Calculated properties

[r²SCAN] CoV2Se4 (C2/m): calculated band gap = 0.12 eV
[r2SCAN+rVV10] Cs2SbBrCl4 (I4mm): calculated band gap = 3.15 eV
[HSE] Zn2P2S6 (zinc phosphorus trisulfide) (C2/m, no. 12): calculated band gap = 3.19 eV; vs experimental value: optical gap = 3.3 eV (taking the gap as direct, at room temperature, from a Tauc plot of absorption, on a single crystal)
[HSE] DyScS3 (R32, no. 155) (remark: 4f levels left out): calculated band gap = 2.86 eV
[DD-r2SCANH with spin-orbit coupling] CaSnN2 (R-3m, no. 166): calculated band gap = 3.11 eV; vs experimental value: band gap = 2.3 eV (UV-vis diffuse reflectance)
[HSE] RbNaCu2O4 (P21/m, no. 11): calculated band gap = 2.67 eV
[r2SCAN+rVV10] USnTe4 (Imm2, no. 44): calculated band gap = 0.14 eV
[r2SCAN+rVV10] CsFeSnSe3 (Fmmm, no. 69): calculated band gap = 0.24 eV
[r2SCAN+rVV10] AuTlAs (P21/c): calculated band gap = 0.00 eV
[HSEsol] Be2PdS3 (P-4m2, no. 115): calculated band gap = 2.28 eV
[HSE] CsTl4BrF4 (R-3m, no. 166): calculated band gap = 2.89 eV
[r2SCAN+U] Cs2WF6 (P-3m1, no. 164): calculated band gap = 2.27 eV